formula, symmetry, case, theory, result, observed
LaMg₅Sb₉Se₉S₁₁, "Cm, no. 8", -, r2SCAN meta-GGA, V/N 28 Å³ per atom, -
AgHgZnInSeS3, P1, -, HSEsol, magnetization M 0.0 Bohr magnetons per atom, -
FeCo4Al, C2/m, -, r2SCAN meta-GGA, ρ_calc 7.74 g/cm^3; energy relative to competing phases 57 meV atom⁻¹; cohesive energy (E_coh) 4.72 eV/atom; D(EF) 0.73 per eV per atom, -
HfB2O5, P21/c, -, r2SCAN meta-GGA, bulk modulus 240 GPa, "bulk modulus = 223 GPa (single crystal, synchrotron single-crystal X-ray diffraction in a diamond anvil cell)"
LuRe3B2, P6/mmm, -, r2SCAN meta-GGA, ρ_calc 15.42 g/cm^3; energy relative to competing phases 219 meV atom⁻¹; cohesive energy (E_coh) 6.78 eV/atom; D(EF) 0.61 per eV per atom, -
Ba₆WO₆F₆, "R3̄, no. 148", -, r2SCAN meta-GGA, V/N 19 Å³ per atom, -
Al₂SiO₅, "C2/c, no. 15", temperature: 300, HSE06 hybrid DFT, "κL along the highest-κL direction (BTE, HSE06, 300 K) 54.13 W m-1 K-1; directionally averaged lattice thermal conductivity κL of the isotopically pure crystal at room temperature from the HSE06 phonon BTE 42.51 W m-1 K-1; four-phonon scattering fraction for heat-carrying phonons at room temperature (BTE, HSE06) 2.4 %; Λ50 at room temperature (phonon BTE, HSE06) 92.7 nm; κ_lat (a axis, 300 K, HSE06 BTE) 40.11 W m-1 K-1; HSE06 phonon thermal conductivity in the b direction at room temperature from Boltzmann transport theory 33.35 W m-1 K-1", "Al2SiO5 (Pnma): thermal conductivity = 10.8 W/(m K) (polycrystal, 97% dense, 308 K, steady-state)"
Er₇Ga₂Si₆, "Immm, no. 71", -, r²SCAN+rVV10, largest intraband plasma frequency 4.82 eV; ratio of the largest to the intermediate principal plasma frequency 2.4, -
Mn2V3F10, C2/m, -, r²SCAN+U, maximum local moment m_max 4.25 μ_B; saturation magnetisation μ_0M_s 0.06 T; energy of the lowest non-ferromagnetic order relative to the ferromagnetic state -3.7 meV per magnetic atom, -
TiPdPb, F-43m, "temperature: 300, grain: 50", r2SCAN meta-GGA, "κph ∥ c (300 K, BTE, r2SCAN) 9.12 W m-1 K-1", -
Sr6NiIn2, P-62m, "wavelength: 633, thickness: 10", "PBEsol, for the best-conducting or the mean polarisation", lowest plasmon energy (best-conducting or mean polarization) 9.40 eV, -
MgNiSc₃N₄, "Cmcm, no. 63", -, r2SCAN meta-GGA, bulk modulus 178 GPa, -
Bi₂O₃ (bismuth sesquioxide), "Pa3̄, no. 205", -, r2SCAN meta-GGA, formation energy -1.3 eV/atom, Bi2O3 (P21/c): formation enthalpy = -573.9 kJ/mol
LaIr₄Ge₃P₉, "R3, no. 146", -, r2SCAN meta-GGA, V/N 16 Å³ per atom, -
Mg13ZnSe14, P3m1, (10-19) surface, r²SCAN+rVV10, surface formation energy 0.5 J m⁻², -
Ba₂Ge(110) surface, "Fm3̄m, no. 225", -, r2SCAN meta-GGA, surface formation energy 0.5 J m⁻², -
AgCu₂TaSe₄, "P4̄2m, no. 111", "temperature: 600, bands: hse06, carriers: holes, doping: 19", r²SCAN's bands fitted to HSE06's (with spin-orbit coupling), HSE06+SOC band gap of the bands used 2.32 eV, -
Cu₂TiSe₃, "Pmmn, no. 59", "temperature: 600, bands: hse06, carriers: holes, doping: 19", perturbation theory (r²SCAN), ε∞ (AMSET input) 8.7, -
FeCo₄Ni₂CuB₄(101) surface, "Pm, no. 6", -, r2SCAN meta-GGA, surface formation energy 2.7 J m⁻², -
Ga₃Al₄, "R3̄m, no. 166", spin-orbit: if heavy, r2SCAN meta-GGA, "electrical resistivity of a square nanowire 8 nm wide at room temperature (r2SCAN, with any SOC correction) 12.6 micro-ohm cm", -
Y₃InTe₆, "Cmc2₁, no. 36", -, r²SCAN+rVV10, ρ_calc 5.76 g/cm^3; energy relative to competing phases 51 meV atom⁻¹; cohesive energy (E_coh) 4.37 eV/atom, -
β-divanadium pentoxide, -, -, "full matrix elements in PBEsol, on HSE06's bands", hole mobility calculated with full matrix elements 3 cm²/(V s), -
Na₄Tl₄Al₆Si₆O₂₄BrF, "P23, no. 195", -, HSE06 hybrid DFT, calculated band-gap energy 5.4 eV, -
Mn₃Al₃Si₂N₈, "P3m1, no. 156", -, r2SCAN meta-GGA, maximum local moment m_max 3.60 μ_B; saturation magnetisation μ_0M_s 0.00 T; energy of the lowest non-ferromagnetic order relative to the ferromagnetic state -231 meV per magnetic atom, -